Calculated properties

hafnium monosilicide (Cmmm, #65); PBE; ρ_calc 9.702 g cm⁻³; mean NN distance 2.720 Å; lattice constant a 3.896 Å; lattice constant b 4.781 Å; c-axis lattice parameter 3.796 Å; average Hf-site bond length (12 nearest neighbors) 2.952 Å; vs measured: HfSi (FeB type, Pnma): density 10.27 g/cm³
K2RbScCl6 (Fm-3m); PET-MAD-S 1.6 (machine-learned potential); cell volume per atom 33.5 Å³ per atom
In2GaAlSb4 (Fmm2, #42), +1.5% biaxial strain in the (001) plane, other dimensions held; LDA; calculated bandgap energy 0.00 eV
MoSSe, atomically thin sheet, -1.5% uniaxial strain in its plane, at right angles to a shortest lattice vector; HSE06@PBE (remark: doubtful); EA 3.90 eV
Ti2VTa2C5 (R-3m, #166), -1.5% biaxial strain in the (0001) plane; PBE (remark: doubtful: the k-mesh, or the interpolation on it, may be too coarse); electronic density of states near the Fermi level (within about 0.2 eV) 0.323 states/eV per atom
2H-PbI2 (P-3m1), -1.2% biaxial strain in the (0001) plane; LDA; harmonic average of the effective mass of holes over crystal directions 0.564 m_e
HfSnO4 (I41/a, #88); r2SCAN; lattice constant a 5.063 Å; c-axis lattice parameter 10.53 Å; ρ_calc 8.889 g cm⁻³; mean NN distance 2.006 Å; minimum first-shell coordination distance d_min of Sn 1.985 Å; largest Sn–ligand distance in the first coordination shell 1.985 Å
NaInTe2 (I4/mcm), at 1 GPa; HSE06@PBE; calculated bandgap energy 1.26 eV
AuZn (P63/mmc, #194); PBEsol; ΔEf -0.12 eV atom⁻¹; vs measured: AuZn (Pm-3m): formation enthalpy -46.1 kJ/mol (298 K)
HfZrN2 (P4/mmm), -1% biaxial strain in the (001) plane; LDA; cell volume per atom 11.1 Å³ per atom
rhombohedral tetraaluminium tricarbide, -2% uniaxial strain along [0001]; PET-OMAD-S (machine-learned potential); cell volume per atom 11.3 Å³ per atom; vs measured: unstrained Al4C3 (R-3m): volume 11.42 Å³/atom (diffraction)
CuH2N (I-4, #82), at 2 GPa; r2SCAN; CBM effective mass 1.49 m_e
Ga3InB2N6 (P3m1, #156); rev-vdW-DF2; cell volume per atom 11.1 Å³ per atom
ZrSSe, atomically thin sheet; HSE06@PBE; calculated minimum vertical band gap 2.387 eV
K2MgCrF6 (I4/mmm, #139), at 2.5 GPa; PBE0; calculated bandgap energy 5.09 eV
LiIrZn2 (Fm-3m, #225); PBE (remark: without LO-TO splitting); ω_max(Γ) 376 cm^-1
Mn3CoNi8 (P4/mmm, #123); LDA; electronic density of states near the Fermi level (within about 0.4 eV) 1.199 states/eV per atom; spin polarization near EF 30.88 %; maximum spin magnetic moment on a single atom 2.694 μB
Hf2GeSiO8 (I-4, #82); LDA; calculated bandgap energy 4.63 eV
Ti8Al2C3N3 (P-3m1, #164); MACE-MPA-0 (machine-learned potential); GH 135.6 GPa; modulus of elasticity (Hill average) 328.3 GPa; C11 403.0 GPa; C12 113.3 GPa; C13 94.59 GPa; C33 308.6 GPa
Fe2NiSi (F-43m); PBEsol; cell volume per atom 10.8 Å³ per atom
ordered Si0.5Ge0.5 (Pmm2, #25), +3% biaxial strain in the (001) plane, other dimensions held; PBE (remark: doubtful: the gap is so narrow that the bands may be inverted); harmonic average of the effective mass of holes over crystal directions 0.102 m_e
ordered Ta0.25Nb0.75N (Pmm2, #25), +1.5% uniaxial strain along [010]; PBE; total energy per atom referenced to zero strain 4.685 meV per atom; axial stress under uniaxial loading (tensile positive) 9.255 GPa
ordered GaP0.25As0.75 (Amm2, #38), +2.4% uniaxial strain along [100]; PBE (remark: doubtful: the gap is so narrow that the bands may be inverted); CBM effective mass 0.02 m_e; vs measured: GaP0.25As0.75 (alloy, F-43m): electron mass 0.15 m_e (5.7e+18 carriers per cm³, 300 K, n-type, reflectivity and Faraday rotation)
metallic silver; r2SCAN+D3(BJ); electronic density of states near the Fermi level (within about 0.2 eV) 0.254 states/eV per atom; Fermi velocity averaged over the Fermi surface 14.81 10⁵ m/s
GaBP2 (P3m1, #156), +1.6% biaxial strain in the (0001) plane; GW (G0W0 from LDA); calculated bandgap energy 1.26 eV
BaSrHf2O6 (I-42m, #121); PBE; lattice constant a 5.862 Å; c-axis lattice parameter 8.376 Å; ρ_calc 7.823 g cm⁻³; mean NN distance 2.225 Å
MnCoSn2O6 (R3, #146), -3% biaxial strain in the (0001) plane; rigid-ion Morse (force field) (remark: not the ground state); cell volume per atom 11.1 Å³ per atom
HfGeTi2O8 (Pmm2, #25); PBE+D3(BJ); calculated minimum vertical band gap 2.317 eV
SrCuN (P63/mmc); vdW-DF2; ΔEf -0.43 eV atom⁻¹
delafossite ScCuO2 (R-3m), at 4.5 GPa; r2SCANh; calculated minimum vertical band gap 3.300 eV; vs measured: ScCuO2 (3-layer polytype, R-3m) at ambient pressure: optical gap 3.88 eV (powder, UV-vis absorption spectra)
PtBi2 (P31m), -3% biaxial strain in the (0001) plane; PBEsol (remark: doubtful); electronic density of states near the Fermi level (within about 0.2 eV) 0.338 states/eV per atom; total energy per atom referenced to zero strain 17.35 meV per atom
YLuCl6 (C2, #5), +1% uniaxial strain along [100], other dimensions held; PBE+D3(BJ); mean NN distance 2.603 Å; minimum first-shell coordination distance d_min of Cl 2.596 Å; largest Cl–ligand distance in the first coordination shell 2.650 Å